First-principles data

Experiment gives unstrained BaCu2Se2 (Pnma) a band gap of 1.8 eV (powder, 295 K, diffuse reflectance).
Q: What does hybrid DFT (HSE06) give for BaCu2Se2 [Pnma] (+3% biaxial strain in the (001) plane, other dimensions held)?
A: The computed smallest valence-to-conduction band gap at the same k-point is 1.628 eV and the median of the optical transition energies is 5.345 eV.

Q: What does HISS give for monoclinic Y$_2$Mn$_2$Ga$_2$B [C2/m, #12] (-1% (100) biaxial strain) (remark: doubtful: it relaxed to a cell whose proportions differ from the given one's by over 8%)?
A: The mean density of states in a window of roughly ±0.2 eV centred on E$_F$ is 0.273 states/eV per atom, the E$_{strain}$ is 2.298 meV atom⁻¹ and the average of the two in-plane principal stresses (tension taken as positive) is -1.962 GPa.

Task: estimate the MACE-MPA-0 (machine-learned potential) result for monoclinic Co$_3$Cu$_3$Sn$_2$ [Pm, #6] (remark: doubtful: it relaxed to a cell whose proportions differ from the given one's by over 8%).
Answer: shear modulus (VRH average) 39.59 GPa, Young's modulus (Voigt–Reuss–Hill average) 109.2 GPa, C$_{11}$ 252.7 GPa, C$_{12}$ 52.28 GPa, C$_{13}$ 143.6 GPa and C$_{33}$ 164.4 GPa

Task: estimate the SCAN result for TaMoSi2C4 [P3m1] (at 6 GPa).
Answer: mean density of states in a window of roughly ±0.2 eV centred on E$_F$ 0.380 states/eV per atom

Q: What does revPBE0 give for monoclinic InGa$_4$P$_5$ [Cm, #8]?
A: The computed bandgap is 3.00 eV.

Task: estimate the DFT-PBEsol result for tetragonal Ni$_2$InBi [P4mm, #99].
Answer: mean density of states in a window of roughly ±0.2 eV centred on E$_F$ 0.449 states/eV per atom and mean Fermi speed 5.109 10⁵ m/s

Q: What does r²SCAN+rVV10 give for tetragonal TaNbPt$_3$ [P4mm, #99] (remark: doubtful: it includes the strain energy of another functional's geometry)?
A: The formation energy from the elements is -0.72 eV per atom.

Task: estimate the hybrid DFT (HSE06) result for Ga4BPAs4 [Imm2] (-1% biaxial strain in the (100) plane).
Answer: longest Ga bond length in the first coordination shell 2.415 Å and strain along the (100) plane normal 0.541 %

Task: estimate the BLYP result for TaMoB [Cmcm].
Answer: mean density of states in a window of roughly ±0.2 eV centred on E$_F$ 0.383 states/eV per atom

Task: estimate the DFT-PBEsol result for hexagonal UCuGa [P6$_3$/mmc, #194].
Answer: mean density of states in a window of roughly ±0.2 eV centred on E$_F$ 1.320 states/eV per atom, spin polarization near the Fermi level 45.51 % and maximum site-projected spin moment 1.950 Bohr magnetons

Q: What does hybrid DFT (HSE06) give for L12 TiNi$_3$ (remark: doubtful: the average over energy may be far from the value at the Fermi level itself, and can even change the other way)?
A: The mean density of states in a window of roughly ±0.2 eV centred on E$_F$ is 0.269 states/eV per atom.

Task: estimate the MACE-MPA-0 (machine-learned potential) result for Sr2SnZr3O9 [P4/mmm].
Answer: volume 14.7 Å3/atom

Q: What does rev-vdW-DF2 give for VZrS2Se2 [P-3m1]?
A: The calculated density is 4.763 g/cc, the mean nearest-neighbour distance is 2.534 Å, the lattice parameter along the a axis is 3.528 Å, the unit cell dimension c is 11.78 Å and the average distance from the Zr site to its 6 nearest neighbors is 2.544 Å.

Q: What does r²SCAN+rVV10 give for rhombohedral HfSeHBr [R3m, #160]?
A: The volume is 18.7 Å3/atom.

Q: What does hybrid DFT (HSE06) give for K2ScAlF4Cl4 [I4/mmm]?
A: The volume is 20.5 Å3/atom.

Q: What does MACE-MPA-0 (machine-learned potential) give for tetragonal ZrHfMoN$_3$ [I4mm, #107]?
A: The lowest Γ-point phonon frequency excluding acoustic modes (imaginary reported as negative) is 83.98 1/cm.

Q: What does DFT-PBEsol give for tetragonal Nb$_2$MoCu [P4/mmm, #123]?
A: The mean density of states in a window of roughly ±0.2 eV centred on E$_F$ is 0.809 states/eV per atom, the mean Fermi speed is 3.447 10⁵ m/s, the shear modulus (VRH average) is 71.45 GPa, the Young's modulus (Voigt–Reuss–Hill average) is 191.7 GPa, the C$_{11}$ is 316.6 GPa and the C$_{12}$ is 165.1 GPa.

Q: What does SCAN give for cubic CaCrF$_6$ [Fm$\bar{3}$m, #225] (at the lattice parameters of CaTiF$_6$)?
A: The net spin moment is 0.25 μB per atom.

Task: estimate the r²SCAN+SOC result for MgZnInAl2 [I4mm].
Answer: volume 20.0 Å3/atom

Task: estimate the SCAN result for cubic yttrium pyrosilicate [Fd$\bar{3}$m, #227] (under uniaxial strain of -1% in the [110] direction).
Answer: computed bandgap 5.53 eV

Task: estimate the PBEsol+D3(BJ) result for monoclinic Mg$_2$HgZnS$_4$ [Cm, #8] (+1.5% (010) biaxial strain).
Answer: computed smallest valence-to-conduction band gap at the same k-point 1.426 eV

Task: estimate the PBEsol+DMFT result for D019 Ti3In [P63/mmc].
Answer: largest screened d-shell local moment in the paramagnetic phase 0.234 Bohr magnetons, maximum instantaneous local moment of a d shell 1.693 Bohr magnetons and mass enhancement m*/m 1.304

Q: What does optB88-vdW give for rhombohedral LaYSbBi [R3m, #160]?
A: The formation energy from the elements is -1.14 eV per atom.

Task: estimate the DFT-PBEsol result for La2Pd2Au3 [C2/m] (+0.75% biaxial strain in the (010) plane).
Answer: mean density of states in a window of roughly ±0.2 eV centred on E$_F$ 0.444 states/eV per atom, E$_{strain}$ 0.714 meV atom⁻¹ and average of the two in-plane principal stresses (tension taken as positive) 0.730 GPa